Calculated properties

| Compound | Space group | Case | experimental value | Functional | Remark | Result |
|---|---|---|---|---|---|---|
| BFO | R-3c | - | BiFeO3 (R3c): ordered moment = 3.9 μB (for Fe, give or take 0.2, including the spin that spreads onto neighbouring oxygen, at 5 K, by inelastic neutron scattering, on a single crystal) | revTPSS | - | DOS within ~0.2 eV of EF 0.500 states/eV per atom; spin polarization near EF -50.04 %; maximum local spin moment 3.450 μ_B |
| Mn2AlGe | I4mm | under uniaxial strain of +2% in the [110] direction | - | DFT (PBEsol) | doubtful: the average over energy may be far from the value at the Fermi level itself, and can even change the other way | DOS within ~0.2 eV of EF 0.646 states/eV per atom |
| L12 TiPd3 | Pm-3m | +0.75% biaxial strain in the (111) plane | - | r2SCAN+rVV10 | doubtful: the average over energy may be far from the value at the Fermi level itself, and can even change the other way | DOS within ~0.2 eV of EF 0.496 states/eV per atom |
| HfTiSi | P-62m | - | - | hybrid DFT (HSE06) | - | DOS within ~0.2 eV of EF 0.351 states/eV per atom |
| TaWAs2 | Imm2 | - | - | LDA (VWN) | - | DOS within ~0.2 eV of EF 0.378 states/eV per atom; mean Fermi speed 4.748 10⁵ m/s |
| L12 trinickel aluminide | - | under uniaxial strain of -1% in the [001] direction | unstrained Ni3Al (cubic Cu3Au type (L1_2), Pm-3m): ordered moment = 0.075 μB (for Ni, magnetisation) | LDA+SOC | - | DOS within ~0.2 eV of EF 1.049 states/eV per atom; maximum local spin moment 0.193 μ_B; maximum magnitude of the site-projected orbital moment 0.013 μ_B |
| AgZrZn2 | Amm2 | with the lattice vectors of MgZrZn2 | - | DFT (LDA) | - | DOS within ~0.2 eV of EF 0.584 states/eV per atom; mean Fermi speed 3.959 10⁵ m/s |
| Ca2CuO2F2 | I4/mmm | - | - | DFT (PBEsol) | - | DOS within ~0.2 eV of EF 0.106 states/eV per atom |
| ZrIrPtNi | Pmmm | - | - | r2SCAN+rVV10 | doubtful: the cells may be in different spin or electronic states, so their differences needn't come from the stated change | DOS within ~0.2 eV of EF 0.451 states/eV per atom; mean Fermi speed 3.975 10⁵ m/s |
| LaCu2Zn2B | P4/mmm | - | - | AM05 | - | DOS within ~0.2 eV of EF 0.573 states/eV per atom |
| Cu2HgPbTe4 | I-42m | - | - | r2SCAN+SOC | - | DOS within ~0.2 eV of EF 0.216 states/eV per atom |
| rock-salt gallium(III) arsenide | - | - | - | DFT (r2SCAN) | - | DOS within ~0.2 eV of EF 0.523 states/eV per atom; mean Fermi speed 9.228 10⁵ m/s |
| Zr4PtGa | I422 | - | - | r2SCAN+SOC | - | DOS within ~0.2 eV of EF 0.909 states/eV per atom |
| B2 MgLa | - | - | - | r2SCAN+D3(BJ) | - | DOS within ~0.2 eV of EF 0.994 states/eV per atom; mean Fermi speed 3.702 10⁵ m/s; polarization-averaged intraband plasma energy 3.731 eV; mean ρ0 × λ over crystal directions 15.40 10⁻¹⁶ Ω m² |
| HfSi4C5 | Cm | with the lattice vectors of GeSi4C5 | - | DFT (PBEsol) | - | DOS within ~0.2 eV of EF 0.252 states/eV per atom |
| Sn2GePb5 | Cmm2 | +1% biaxial strain in the (001) plane | - | AM05 | - | DOS within ~0.2 eV of EF 0.229 states/eV per atom; elastic strain energy 0.870 meV per atom; direction-averaged in-plane stress σip (positive for tension) 0.372 GPa |